{"compound": "InGa2Te2Se", "space_group": "Cm", "method": "PBEsol+D3", "calculated VBM–CBM gap [eV]": 0.87}
{"compound": "cubic lead hafnium niobium oxide Pb2HfNbO6", "space_group": "Fm-3m, #225", "method": "rMS-RPBEl", "calculated VBM–CBM gap [eV]": 0.00}
{"compound": "LaRhPdGa2", "space_group": "P4/nmm", "system": "(100) surface, 8.7 Å film", "method": "HSE06", "calculated VBM–CBM gap [eV]": 0.00}
{"compound": "trigonal magnesium zinc oxide MgZn2O3", "space_group": "P-3m1, #164", "method": "HISS", "calculated VBM–CBM gap [eV]": 4.83, "measured": "MgZn2O3 (alloy, P63mc): band gap = 3.99 eV (film, optical transmission)"}
{"compound": "(11-20) rhombohedral Sc2PBi surface", "space_group": "R-3m, #166", "system": "film thickness 3.8 Å", "method": "HISS", "calculated VBM–CBM gap [eV]": 1.40}
{"compound": "trigonal YPd2ZnGa2 intermetallic", "space_group": "P-3m1, #164", "system": "(10-10) surface plane, film thickness 11.0 Å", "method": "r²SCAN", "calculated VBM–CBM gap [eV]": 0.00}
{"compound": "ScGeO", "space_group": "P4/nmm", "system": "(100) surface, 5.5 Å film", "method": "HSE06", "calculated VBM–CBM gap [eV]": 0.00}
{"compound": "Zr3FeCu", "space_group": "C2/m", "system": "(100) surface, 7.8 Å film", "method": "HSE06", "calculated VBM–CBM gap [eV]": 0.00}
{"compound": "(010) orthorhombic ruthenium iridium oxide RuIrO4 surface", "space_group": "Cmmm, #65", "system": "film thickness 9.5 Å", "method": "PBEsol+DMFT", "calculated VBM–CBM gap [eV]": 0.00}
{"compound": "(001) monoclinic SrGeN2 surface", "space_group": "P2_1/c, #14", "system": "film thickness 7.9 Å", "method": "HSE06", "calculated VBM–CBM gap [eV]": 2.35}
{"compound": "tetragonal CaTiO3", "space_group": "I4/mcm", "method": "HSE06", "calculated VBM–CBM gap [eV]": 3.84, "measured": "CaTiO3 (Pnma): band gap = 3.4 eV (n-type)"}
{"compound": "(100) orthorhombic strontium selenate surface", "space_group": "Cmcm, #63", "system": "film thickness 11.2 Å", "method": "r2SCAN+D3(BJ)-ATM", "calculated VBM–CBM gap [eV]": 4.69}
{"compound": "Ba3SbClBr2", "space_group": "P4/mmm", "method": "PBEsol", "calculated VBM–CBM gap [eV]": 0.76}
{"compound": "hexagonal NbRu3 intermetallic", "space_group": "P6_3/mmc, #194", "method": "rVV10", "calculated VBM–CBM gap [eV]": 0.00, "measured": "NbRu3 (phase not stated): band gap = 0 eV (a metal, no gap)"}
{"compound": "tetragonal HfIrCoAl intermetallic", "space_group": "I-4m2, #119", "method": "PBEsol", "calculated VBM–CBM gap [eV]": 0.00}
{"compound": "monoclinic CoTeI", "space_group": "C2/m, #12", "system": "sheet, 2 monolayers", "method": "HSE06", "calculated VBM–CBM gap [eV]": 1.41}
{"compound": "tetragonal CaPtCuGa2 intermetallic", "space_group": "I-4m2, #119", "system": "(100) surface plane, film thickness 6.2 Å", "method": "r²SCAN", "calculated VBM–CBM gap [eV]": 0.00}
{"compound": "(101) tetragonal titanium molybdenum germanide Ti2MoGe2 surface", "space_group": "P4/mbm, #127", "system": "film thickness 12.3 Å", "method": "HSE06", "calculated VBM–CBM gap [eV]": 0.00}
{"compound": "rhombohedral CdSbO3", "space_group": "R3, #146", "method": "evGW0@PBEsol", "calculated VBM–CBM gap [eV]": 2.18}
{"compound": "trigonal SrYZn2Ga2 intermetallic", "space_group": "P-3m1, #164", "method": "HISS", "calculated VBM–CBM gap [eV]": 0.00}
{"compound": "(010) monoclinic strontium tantalum fluoride SrTaF7 surface", "space_group": "P2_1/m, #11", "system": "film thickness 14.4 Å", "method": "HSE12s", "calculated VBM–CBM gap [eV]": 8.07}
{"compound": "TlSe-type GaInTe2", "space_group": "I4/mcm, #140", "method": "B3PW91", "remark": "doubtful", "calculated VBM–CBM gap [eV]": 0.73}
{"compound": "MgHf4Zr5", "space_group": "P4/mmm", "method": "HSE06", "calculated VBM–CBM gap [eV]": 0.00}
{"compound": "Li3AgCu2P2S8", "space_group": "C2", "method": "sX-LDA", "calculated VBM–CBM gap [eV]": 2.96}